DFT results

r2SCAN+rVV10 predicts that AgZnInTe3 (space group C222) has an E_form of -0.38 eV/atom.
r2SCAN+D4 predicts that Ge2Sb2Se5 (space group P-3m1) has an E_form of -0.22 eV/atom.
DFT-r2SCAN gives Zr2Cu2In (space group P42/mnm) an E_form of -0.34 eV/atom.
r2SCAN+rVV10 predicts that Ca(SH)Br (space group P63mc) (no spin) has an E_form of -1.52 eV/atom.
DFT-HSE06 predicts that Sr6P3N (space group R-3) has an E_form of -1.00 eV/atom.
DFT-r2SCAN predicts that La2Rh2Zn15 (space group C2/m) has an E_form of -0.37 eV/atom.
r2SCAN+rVV10 predicts that InAsSe (space group Pnma) has an E_form of -0.41 eV/atom.
r2SCAN+rVV10 gives EuBe2N2 (space group I4/mcm) an E_form of -1.29 eV/atom.
DFT-r2SCAN gives TbHoCo4 (space group F-43m) an E_form of -0.13 eV/atom.
Experimentally, Ge4Sb2Te7 (R-3m) has a formation enthalpy of -134.9 kJ/mol (layered tetradymite-like, 298 K, silver-saturated, extrapolated from 455-505 K, EMF of galvanic cells). r2SCAN+D4 predicts that trigonal Ge4Sb2Te7 has an E_form of -0.06 eV/atom.
r2SCAN+rVV10 gives AgIn15As16 (space group I-43m) an E_form of -0.29 eV/atom.
DFT-HSE06 predicts that SrV4O9 (space group P4/n) has an E_form of -2.77 eV/atom.
r2SCAN+U predicts that Ba4Mo3O10 (space group I4/mmm) has an E_form of -2.68 eV/atom.
DFT-HSE06 gives Ba6ThO8 (space group Fm-3m) an E_form of -2.84 eV/atom.
DFT-r2SCAN predicts that ordered Sr0.25Ca3.75Al6O13 (space group R3m) has an E_form of -3.28 eV/atom.
DFT-r2SCAN predicts that ordered Sc2Se0.5S2.5 (space group C2/m) has an E_form of -2.07 eV/atom.
r2SCANh predicts that Li4Ni2Fe5O12 (space group P21) has an E_form of -1.82 eV/atom.
DFT-r2SCAN gives ordered Ge0.125Si0.875 (space group I213) an E_form of 0.01 eV/atom.
r2SCAN+D4 gives TbThC (space group R3m) an E_form of -0.37 eV/atom.
DFT-r2SCAN gives NiRh2 (space group I4/mmm) an E_form of 0.05 eV/atom.
DFT-r2SCAN predicts that SrLa4Pt4 (space group I4/m) has an E_form of -1.11 eV/atom.
r2SCAN+U+rVV10 gives SrLaFeTiO6 (space group F-43m) an E_form of -3.13 eV/atom.
DFT-r2SCAN predicts that Bi8TaSb7O32 (space group P-1) has an E_form of -1.62 eV/atom.
DFT-r2SCAN gives Mn2Ir (space group Cmcm) an E_form of -0.41 eV/atom.
DFT-r2SCAN gives ScTi2N3 (space group Immm) an E_form of -2.01 eV/atom.
DFT-PBEsol predicts that Sc9Al3O2 (space group P-3m1) has an E_form of -1.16 eV/atom.
DFT-r2SCAN gives GdCoSn2 (space group Cmcm) an E_form of -0.39 eV/atom.
DFT-r2SCAN gives Er5P4Se (space group Immm) an E_form of -1.96 eV/atom.
r2SCANh gives Ca12Bi7Ge12SbO48 (space group R3) (no spin) an E_form of -2.19 eV/atom.
DFT-r2SCAN gives CaPd5As2 (space group Immm) an E_form of -0.61 eV/atom.
In the lab, Ag2CO3 (P21/m) shows a formation enthalpy of -505.8 kJ/mol (298 K). DFT-r2SCAN gives monoclinic Ag2CO3 an E_form of -0.85 eV/atom.
When NaMgF3 (Pnma) is measured, the formation enthalpy is -1702 kJ/mol (powder, 298 K, precipitation calorimetry). r2SCAN+rVV10 gives NaMgF3 (space group Pnma) an E_form of -3.55 eV/atom.